Calculated properties

PBEsol+D3 predicts that a Sb_Cd center in cadmium chloride in No. 166 (x_Sb = 25%) has a calculated widest gap near the Fermi level of 1.713 eV and a calculated gap between filled and empty levels of 0.455 eV. Measurements on undoped CdCl2 (R-3m) find a band gap of 6.4 eV (single crystal, near-normal-incidence reflectance).
DFT (PBEsol) predicts that a neutral Na_Ag center in NaAgClBr in No. 160 (28-atom supercell) has a calculated widest gap near the Fermi level of 2.244 eV and a calculated gap between filled and empty levels of 2.244 eV.
HSE06@PBE predicts that GeSi₂O₆ in No. 5 has a calculated widest gap near the Fermi level of 6.482 eV and a calculated gap between filled and empty levels of 6.482 eV.
DFT (PBE) gives a neutral V_Zn center in ordered ZnS₀.₅Se₀.₅ in No. 21 (32-atom supercell under +0.75% (110) biaxial strain ({100} of the parent cubic lattice)) (remark: doubtful: the moment doesn't fit the electron count, so bands are partly filled on this k-mesh) a calculated widest gap near the Fermi level of 1.469 eV and a calculated gap between filled and empty levels of 0.000 eV.
r2SCAN meta-GGA predicts that a neutral V_Sn center in ordered Sn₀.₂₅Si₀.₇₅C in No. 156 (32-atom supercell) (remark: doubtful: the moment doesn't fit the electron count, so bands are partly filled on this k-mesh) has a calculated widest gap near the Fermi level of 0.719 eV and a calculated gap between filled and empty levels of 0.000 eV.
HSE06 hybrid DFT gives a neutral Ge-on-Se antisite (site 2 of 3) in La3CuGeSe7 in P63 (24-atom cell) (remark: doubtful: the moment doesn't fit the electron count, so bands are partly filled on this k-mesh) a calculated widest gap near the Fermi level of 0.378 eV, a calculated gap between filled and empty levels of 0.000 eV, a net spin moment of the cell of 1 μB and a largest spin moment on one atom of 0.259 μB. Experiment gives undoped La3CuGeSe7 (hexagonal, P63) a band gap of 2.0 eV (approximate value).
r2SCAN+D3(BJ) predicts that a neutral V_Hf center in HfPtS₄ in No. 12 (36-atom supercell) has a calculated widest gap near the Fermi level of 0.616 eV and a calculated gap between filled and empty levels of 0.616 eV.
PBE0@PBE gives a Ga_Al center (site 1 of 2) in cadmium thioaluminate in No. 82 (on 1 of 10 sublattice sites) a calculated widest gap near the Fermi level of 4.811 eV and a calculated gap between filled and empty levels of 4.811 eV. Measurements on undoped CdAl2S4 (I-4) find a band gap of 3.94 eV (single crystal, 85 K, transmittance and reflectance).
HSE06@PBE gives MgCdZn₄O₆ in No. 25 a calculated widest gap near the Fermi level of 2.334 eV and a calculated gap between filled and empty levels of 2.334 eV.
DFT (PBEsol) gives a P_Si center in silicon (x_P = 1.85%) a calculated widest gap near the Fermi level of 0.406 eV and a calculated gap between filled and empty levels of 0.000 eV. In experiments on undoped Si (Fd-3m), the band gap is 1.1 eV (bulk).
r2SCAN meta-GGA gives 2H-tungsten diselenide (with +0.5% equibiaxial strain applied parallel to (0001)) a calculated widest gap near the Fermi level of 1.108 eV and a calculated gap between filled and empty levels of 1.108 eV. Experiment gives unstrained WSe2 (layer-type, P63/mmc) a band gap of 1.2 eV.
PBE0@PBE gives a neutral Si_C center in Si₂CO₆ in No. 5 (36-atom supercell) a calculated widest gap near the Fermi level of 9.188 eV and a calculated gap between filled and empty levels of 9.188 eV.
r2SCAN0 predicts that a Bi_Pb center (site 1 of 3) in Pb₃GeSi₃C₅ in No. 156 (on 1 of 9 sublattice sites) has a calculated widest gap near the Fermi level of 0.591 eV, a calculated gap between filled and empty levels of 0.591 eV and a largest spin moment on one atom of 0.119 μB.
PBE+D3 predicts that a neutral Ga_Al center in GaAlO₃ in No. 155 (40-atom supercell) has a calculated widest gap near the Fermi level of 3.597 eV and a calculated gap between filled and empty levels of 3.597 eV. Experimentally, GaAlO3 (alloy, R-3c) has a band gap of 6.45 eV (film, XPS energy-loss onset).
PBE0 predicts that a Cu_Mg center in magnesium metasilicate in No. 2 (on 1 of 6 sublattice sites) (remark: doubtful) has a calculated widest gap near the Fermi level of 5.112 eV. Measurements on undoped MgSiO3 (enstatite, Pbca) find a band gap of 8.8 eV (300 K, normal-incidence specular reflectance).
HSE06@PBE predicts that ordered Sn₁.₅Ge₁.₅N₄ in No. 174 has a calculated widest gap near the Fermi level of 1.982 eV and a calculated gap between filled and empty levels of 1.982 eV.